Calculated properties

With r²SCAN+D4, we obtain for As₄Te₃ [R3̄m] an electronic density of states near the Fermi level (within about 0.2 eV) of 0.082 states/eV per atom.
Calculations on Co₄RuAl₃ [P4mm] with MS1 (remark: doubtful: it includes the strain energy of another functional's geometry) yield an E_form of -0.35 eV per atom.
Calculations on In₂Ga₃P₃Sb₂ [R3m] with PBEsol yield an E_form of -0.14 eV per atom.
Calculations on double perovskite Sr₂CoNbO₆ [Fm3̄m] with LDA (VWN) yield a calculated E_gap of 0.52 eV.
With r²SCAN+rVV10, we obtain for Ca₂Ni₄AgSn₃ [P4̄m2] an electronic density of states near the Fermi level (within about 0.2 eV) of 0.605 states/eV per atom.
With PBEsol, we obtain for YSiO [R3̄m] (remark: doubtful) a CBM effective mass of 0.71 mₑ.
With rMS-RPBEl, we obtain for V2IrNi2Si4 [P3m1] (-2% uniaxial strain along [0001]) a net magnetic moment μ of 0.20 μB/atom.
Calculations on Y12AlSn3 [P4/mmm] (+1.12% shear strain between [110] and [001]) with r2SCAN yield an electronic density of states near the Fermi level (within about 0.4 eV) of 1.272 states/eV per atom, a ΔE vs. the undeformed cell of 0.370 meV atom⁻¹ and a τ_shear of 0.372 GPa.
Calculations on VFe [Imma] with PBEsol yield a theoretical density of 7.741 g cm⁻³, an average nearest-neighbor distance of 2.440 Å, a cell parameter a of 2.877 Å, a lattice parameter b of 3.952 Å, a lattice parameter c of 8.058 Å and an average of the 12 shortest interatomic distances from the V site of 2.580 Å.
Calculations on IrGa2 [C2/m] with MACE-MPA-0 (machine-learned potential) yield an average volume per atom of 15.7 Å^3/atom. As measured, IrGa2 (Cmcm) has a volume of 15.32 Å³/atom (diffraction).
Calculations on silicon(IV) selenide (SiSe₂) [Ibam] (at p = 6 GPa) with LAK yield an energy at which optical absorption first reaches 10 per micrometre of 3.478 eV, a reflectance (589 nm) of 21.70 %, a n(589 nm) of 2.744, a k at 589 nm of 0.000, a n(193 nm) of 3.076 and a k at 193 nm of 1.891.
With HSE06, we obtain for diplatinum silicide (Pt₂Si) [I4/mmm] ((100) in-plane biaxial strain of +3.6%) an electronic density of states near the Fermi level (within about 0.2 eV) of 0.204 states/eV per atom, an average band velocity magnitude at EF of 13.09 10⁵ m/s, a ΔE vs. the undeformed cell of 24.91 meV atom⁻¹ and a mean in-plane stress σ∥ (positive = tensile) of 6.654 GPa.
With r2SCAN, we obtain for La6Sn3O2 [I4/mmm] (+2.4% biaxial strain in the (001) plane) a cell parameter a of 5.038 Å, a lattice parameter c of 26.13 Å, a theoretical density of 6.115 g cm⁻³, an average nearest-neighbor distance of 2.723 Å, a minimum first-shell distance around La of 2.395 Å and a maximum distance from La to its first-shell neighbors of 2.579 Å.
With PBEsol, we obtain for lanthanum scandium oxide (LaScO₃) [R3̄c] (lattice fixed to that of LaAlO₃) a softest optical mode frequency at q = 0 (negative if unstable) of -127.0 cm^-1, an orientationally averaged electronic relative permittivity εr,∞ of 5.327, an orientationally averaged refractive index in the long-wavelength limit of 2.308 and a refractive index difference ne − no of -0.100. In the lab, LaScO3 (Pnma) shows a refractive index of 2.11 (film, ellipsometry at 400 nm).
Calculations on In₇P₂As₃Sb₂ [R3m] with AM05 (remark: doubtful: it includes the strain energy of another functional's geometry) yield an E_form of -0.16 eV per atom.
Calculations on α-tungstic oxide [P4/ncc] (-0.75% uniaxial deformation along [001]) with r2SCAN (remark: doubtful) yield a harmonic average of the effective mass of holes over crystal directions of 1.753 mₑ.
With r2SCAN, we obtain for Cu₂CdSiS₄ [I4̄2m] an average volume per atom of 19.1 Å^3/atom. Experiment gives Cu2CdSiS4 (Pmn21) a volume of 19.24 Å³/atom (diffraction).
With r2SCAN, we obtain for Cu3Au-type TiPt₃ (-3% uniaxial deformation along [110]) an average volume per atom of 14.9 Å^3/atom. In the lab, unstrained TiPt3 (Pm-3m) shows a volume of 14.80 Å³/atom (diffraction).
With evGW0@r²SCAN, we obtain for 2H-YCuO₂ [P6₃/mmc] ((0001) in-plane biaxial strain of -4.5%) a calculated Eg^dir of 4.331 eV and a median optical excitation energy of 8.920 eV.
Calculations on Zn₂Cd₄Se₃Te₃ [Cm] with PET-OMat-S (machine-learned potential) yield an isotropic shear modulus μ (Hill approximation) of 17.20 GPa, an isotropic Young's modulus in the Voigt–Reuss–Hill (VRH) scheme of 45.34 GPa, a Hill-averaged Poisson ratio of 0.318, a polycrystalline longitudinal sound velocity of 3.456 km/s, an aggregate shear-wave velocity VS of 1.785 km/s and a Debye temperature derived from elastic moduli of 189.9 K.
Calculations on ZrNi₂Al₅ [I4/mmm] with SOGGA yield an electronic density of states near the Fermi level (within about 0.2 eV) of 0.304 states/eV per atom.
With PET-OMat-S (machine-learned potential), we obtain for KTlO [C2/m] (-1.2% uniaxial strain along [010]) an average volume per atom of 24.8 Å^3/atom. Measurements on unstrained KTlO (C2/m) find a volume of 23.41 Å³/atom (diffraction).
Calculations on ZrPd [P4/nmm] (on the lattice of NbPd) with r2SCAN yield an electronic density of states near the Fermi level (within about 0.2 eV) of 0.720 states/eV per atom, an isotropic shear modulus μ (Hill approximation) of 62.22 GPa, an isotropic Young's modulus in the Voigt–Reuss–Hill (VRH) scheme of 169.9 GPa, an elastic stiffness c11 of 245.9 GPa, an elastic stiffness c12 of 210.9 GPa and an elastic stiffness c13 of 167.8 GPa.
With WC, we obtain for HgWO4 [I41/a] a harmonic average of the effective mass of holes over crystal directions of 2.311 mₑ.